First-principles data

When Ge$_2$TeSe [Pmc2$_1$] (at 300 kelvin) is calculated with r2SCAN+rVV10, the κ$_L$,a is 2.9 W/(m·K), the b-axis lattice thermal conductivity is 2.0 W/(m·K) and the LTC along the c-axis is 0.98 W/(m·K). In the lab, Ge2TeSe (alloy, R3m) shows a thermal conductivity of 1 W/(m K) (300 K, less the electrons' part).
When BaPdMoO6 [P312] (at 300 K) is calculated with DFT-r2SCAN, the lattice thermal conductivity is 3.4 W/(m·K), the lattice thermal conductivity κ$_{pure}$ of isotopically pure material is 3.4 W/(m·K), the lattice thermal conductivity including grain-boundary scattering (100 nm grains) is 2.8 W/(m·K), the lattice thermal diffusivity is 1.6 mm²/s, the isochoric volumetric heat capacity is 2.10 MJ/(m³ K) and the heat-capacity-weighted anharmonic linewidth (% of frequency) is 2.3.
When Ba3P3N7 [P2/c] (at 600 K) is calculated with DFT-r2SCAN, the κ$_L$,a is 3.5 W/(m·K), the b-axis lattice thermal conductivity is 1.8 W/(m·K) and the LTC along the c-axis is 4.9 W/(m·K).
When chalcopyrite CuAlSe2 [I-42d] (at 600 K) is calculated with DFT-r2SCAN, the lattice thermal conductivity is 2.5 W/(m·K), the lattice thermal conductivity κ$_{pure}$ of isotopically pure material is 2.5 W/(m·K), the lattice thermal conductivity including grain-boundary scattering (100 nm grains) is 1.5 W/(m·K), the lattice thermal diffusivity is 1.3 mm²/s, the isochoric volumetric heat capacity is 1.87 MJ/(m³ K) and the heat-capacity-weighted anharmonic linewidth (% of frequency) is 4.5.